DFT results

K2ThGeSeS3 in Pm by DFT-r2SCAN -> atomic volume 27.6 Å^3/atom
CdPb3Se3Te in R3m by MACE-MPA-0 (machine-learned potential) -> lowest zone-centre optic mode frequency (negative when imaginary) 28.28 cm-1
ScNbO4 in C2/m by MACE-MPA-0 (machine-learned potential) -> G_H 49.51 GPa, VRH Young's modulus 132.7 GPa, ν_VRH 0.340, polycrystalline P-wave velocity 7.215 km s⁻¹, aggregate shear-wave velocity V_S 3.552 km s⁻¹, θ_D from the mean sound velocity 489.9 K
ZrMoRu in I4mm by DFT-PBEsol -> direction-averaged ρλ 11.23 10⁻¹⁶ Ω m², ρλ perpendicular to the c-axis 9.644 10⁻¹⁶ Ω m², out-of-plane (c-axis) ρλ product 16.74 10⁻¹⁶ Ω m², ν_VRH 0.366, polycrystalline P-wave velocity 5.512 km s⁻¹, aggregate shear-wave velocity V_S 2.537 km s⁻¹
CrB-type nickel monoboride, +6.75% [100]/[010] shear strain by DFT-HSE06 (remark: without LO-TO splitting) -> highest phonon wavenumber at q = 0 (without LO–TO splitting) 797 cm-1
CaYSn₂ in Amm2, no. 38 by WC -> calculated energy band gap 0.00 eV
Sn₂AlTaO₆ in R-3, no. 148 by AM05 -> hole effective mass (harmonic mean over directions) 0.431 m_0
bismuth thiobromide in P2₁/m, no. 11, -0.8% (100) biaxial strain by GW (G₀W₀@PBE) -> calculated energy band gap 2.23 eV [experiment: unstrained BiSBr (Pnma): band gap = 1.95 eV (experimental value quoted from Springer Materials)]